DFT results

Within DFT-r2SCAN, CoGa2 (space group P4/mmm) is found to have a bulk modulus of 133 GPa.

Within DFT-r2SCAN, Zr$_{3}$C (space group #166) is found to have a net magnetization of 0.00 μB/atom.

Cr$_{3}$Ni$_{12}$Zn (space group #123) was studied in DFT-r2SCAN, where its ΔE$_{f}$ equals -0.02 eV atom⁻¹.

BaTi$_{2}$O$_{5}$ (space group #5) was studied in the study of doping limits (r²SCAN, against HSE06's band edges), where its E$_{CBM}$ − E$_{pin}$ for n-type doping equals -0.32 eV and its VBM-referenced Fermi energy at the hole-doping limit equals 1.46 eV.

Within DFT-r2SCAN, CeAl$_{4}$ (space group #139) (remark: the magnetic order is undecided) is found to have a net magnetization of 0.20 μB/atom.

LiLaBi2 (space group P4/nmm) was studied in DFT-HSE06, where its calculated electronic band gap equals 0.00 eV.

Within r²SCAN+rVV10, orthorhombic Ag$_{2}$Se (no spin) is found to have a cell volume per atom of 19.7 A^3/atom. In experiments on Ag2Se (P212121), the volume is 19.86 Å³/atom (290 K, diffraction).

The (30$\bar{3}$1) surface of ScWSi (space group #189) was studied in DFT-r2SCAN, where its surface energy per unit area equals 2.15 J m-2.

Mg5HfPt6 (space group Cmmm) was studied in DFT-r2SCAN, where its ΔE$_{f}$ equals -0.96 eV atom⁻¹.

BiSnSe$_{2}$Br (space group #12) was studied in r²SCAN+rVV10, where its cell volume per atom equals 30.0 A^3/atom.

triclinic CuWO4 (space group P-1) was studied in r²SCAN+U+rVV10, where its bulk modulus equals 139 GPa. In the lab, CuWO4 (P-1) shows a bulk modulus of 139 GPa (triclinic cuproscheelite, high-pressure powder x-ray diffraction).

The (010) surface of Cu2CdGeTeS3 (space group Cm) was studied in DFT-r2SCAN, where its surface energy per unit area equals 0.47 J m-2.